{"compound": "L12 LaSn3", "space_group": "Pm-3m", "method": "r2SCAN", "formation energy [eV per atom]": -0.6, "expt.": "formation enthalpy = -242.8 kJ/mol, or -0.6291 eV/atom (powder, direct calorimetry)"}
{"compound": "Ca₄ICl₃F₄", "space_group": "P4mm, no. 99", "method": "vdW-DF3-opt2", "formation energy [eV per atom]": -3.3}
{"compound": "KYI3", "space_group": "P6322", "method": "r2SCAN", "formation energy [eV per atom]": -1.5}
{"compound": "CaAgCd", "space_group": "Pnma", "method": "r2SCAN", "formation energy [eV per atom]": -0.3}
{"compound": "Pt₂ThSi₂", "space_group": "P4/nmm, no. 129", "method": "r2SCAN", "formation energy [eV per atom]": -1.2}
{"compound": "Mo₂Hg₃O₈", "space_group": "C2/m, no. 12", "method": "r2SCAN+D4", "formation energy [eV per atom]": -1.5}
{"compound": "SnPbI₄", "space_group": "C2/m, no. 12", "method": "HSE06+D3", "formation energy [eV per atom]": -0.6}
{"compound": "BiAl₂Zn₃Ba₅", "space_group": "P-6m2, no. 187", "method": "PBEsol", "formation energy [eV per atom]": -0.4}
{"compound": "SnPb₂F₆", "space_group": "Pcc2, no. 27", "method": "r2SCAN+rVV10", "formation energy [eV per atom]": -2.6}
{"compound": "ZnC₂H₅Cl", "space_group": "Pmn2₁, no. 31", "method": "r2SCAN+rVV10", "formation energy [eV per atom]": -0.3}
{"compound": "V₂O₅", "space_group": "C2/m, no. 12", "method": "r2SCAN+rVV10", "formation energy [eV per atom]": -2.5, "expt.": "V2O5 (Pmmn): formation enthalpy = -1552 kJ/mol (298 K)"}
{"compound": "InHgNb₃Ti₃", "space_group": "P4mm, no. 99", "method": "r2SCAN", "formation energy [eV per atom]": -0.1}
{"compound": "CrKSbO₆", "space_group": "P2/c, no. 13", "method": "r2SCAN", "formation energy [eV per atom]": -1.8}
{"compound": "SrNbO2N", "space_group": "Ima2", "method": "HSE06", "formation energy [eV per atom]": -2.4}
{"compound": "NiTa₄Ge", "space_group": "I422, no. 97", "method": "r2SCAN", "formation energy [eV per atom]": -0.4}
{"compound": "PbTl₂Ca", "space_group": "I4/mmm, no. 139", "method": "PBEsol", "formation energy [eV per atom]": -0.3}
{"compound": "WO₃N", "space_group": "I4mm, no. 107", "method": "r2SCAN+D4", "formation energy [eV per atom]": -1.7}
{"compound": "ScCa₂AsO₆", "space_group": "R-3, no. 148", "method": "r2SCAN", "formation energy [eV per atom]": -2.9}
{"compound": "WB", "space_group": "Pnma, no. 62", "method": "r2SCAN", "formation energy [eV per atom]": -0.3, "expt.": "WB (tetragonal, I41/amd): formation enthalpy = -66.1 kJ/mol (298 K)"}
{"compound": "BaPdH2", "space_group": "P4/mmm", "method": "PBEsol", "formation energy [eV per atom]": -0.5}
{"compound": "IrTe₆Cl₃", "space_group": "R-3c, no. 167", "method": "r2SCAN+D4", "formation energy [eV per atom]": -0.4}
{"compound": "SrB₄O₇", "space_group": "Pmn2₁, no. 31", "method": "r2SCAN+rVV10", "formation energy [eV per atom]": -2.9, "expt.": "formation enthalpy = -3332.6 kJ/mol, or -2.8783 eV/atom (orthorhombic, 298 K)"}
{"compound": "Be₄LaCaC₄", "space_group": "P4/mmm, no. 123", "method": "r2SCAN", "formation energy [eV per atom]": 0.0}
{"compound": "As₈O₁₁", "space_group": "P-1, no. 2", "method": "r2SCAN", "formation energy [eV per atom]": -1.2}